Q: What does LDA give for the (010) surface of C2GeSi5 [Cm] (14.2 Å film)?
A: The WF is 4.7 eV.

Q: What does r2SCAN give for a (100) film of tantalum trialuminide (TaAl3) (slab thickness of about 8 Å)?
A: The WF is 4.4 eV.

Task: estimate the PBE+D3(BJ) result for a sheet of rhombohedral WSSe [R3m, #160] (4-layer) (remark: doubtful).
Answer: WF 5.6 eV

Task: estimate the PW91 result for the (1 0 0) facet of tetragonal Co2HfSi2 [I4/mmm, #139] (7.4 Å thick).
Answer: WF 4.3 eV

Task: estimate the r2SCAN+rVV10 result for the (001) surface of rock-salt ZrN [Fm-3m] (13.7 Å film).
Answer: WF 2.2 eV
Experimentally, ZrN (Fm-3m) has a work function of 3.9 eV.

Task: estimate the PBE result for the (010) surface of OsPtO4 [Cmmm] (12.9 Å film).
Answer: WF 6.2 eV

Q: What does PBEsol give for the (11-20) facet of hexagonal AlCu [P-6m2, #187] (8.4 Å thick)?
A: The WF is 4.2 eV.

Q: What does PBEsol give for the (1 0 0) facet of tetragonal Cr2Tl [I4/mmm, #139] (7.6 Å thick) (remark: doubtful)?
A: The WF is 4.1 eV.

Q: What does PW91 give for the (0 1 0) facet of orthorhombic Ta2S5 [Pmmn, #59] (14.6 Å thick)?
A: The WF is 5.3 eV.

Q: What does PBE give for the (1 0 0) facet of orthorhombic Ni2GaSb [Pmn21, #31] (3.7 Å thick)?
A: The WF is 4.4 eV.

Task: estimate the revPBE result for a (0001) film of LaAu3 (slab thickness of about 7 Å).
Answer: WF 3.5 eV

Task: estimate the PBEsol result for the (11-20) surface of 2H-BaMnO3 [P63/mmc] (8.6 Å film) (remark: not the ground state).
Answer: WF 4.2 eV

Q: What does RPBE give for the (0 1 0) facet of orthorhombic ordered Ta0.25Nb0.75Ru [Cmmm, #65] (6.0 Å thick)?
A: The WF is 3.9 eV.

Q: What does PBE give for the (0001) surface of hcp Fe [P63/mmc] (3.8 Å film) (remark: doubtful)?
A: The WF is 5.0 eV.
Experimentally, Fe (Im-3m) has a work function of 4.81 eV.

Q: What does PBEsol give for the (1 1 0) facet of B2 ScCd [Pm-3m, #221] (14.8 Å thick)?
A: The WF is 3.9 eV.

Q: What does PBEsol give for a sheet of monoclinic NbWMoS6 [Cm, #8] (2-layer)?
A: The WF is 6.0 eV.

Q: What does PBEsol give for the (0 1 0) facet of orthorhombic Ca3Au [Pnma, #62] (9.7 Å thick)?
A: The WF is 2.7 eV.

Task: estimate the PBEsol result for the (11-20) facet of hexagonal TaVN2 [P-6m2, #187] (7.1 Å thick).
Answer: WF 4.2 eV

Q: What does LDA give for the (1 0 0) facet of Th2S3-type titanium(III) oxide (15.8 Å thick)?
A: The WF is 5.2 eV.
Experiment gives Ti2O3 (R-3c) a work function of 3.9 eV (single crystal, (10-12) face, UHV cleaved).

Task: estimate the PBEsol result for the (110) surface of fcc Ca [Fm-3m] (5.8 Å film).
Answer: WF 2.8 eV
Experimentally, Ca (Fm-3m) has a work function of 2.87 eV.

Q: What does PBE give for the (101) surface of beta-Hg [I4/mmm] (12.5 Å film)?
A: The WF is 4.4 eV.
In the lab, Hg (solid, R-3m) shows a work function of 4.49 eV (83 to 234 K, photoelectric threshold).

Q: What does r2SCAN give for the (0 0 1) facet of η-AuSn4 [Ccce, #68] (9.8 Å thick)?
A: The WF is 4.4 eV.

Q: What does PBEsol give for the (1 0 0) facet of orthorhombic IrNiGe2 [Pmn21, #31] (7.2 Å thick)?
A: The WF is 4.8 eV.

Task: estimate the LDA result for the (1 0 0) facet of tetragonal Fe2ZrSi2 [I4/mmm, #139] (3.8 Å thick) (remark: doubtful).
Answer: WF 4.8 eV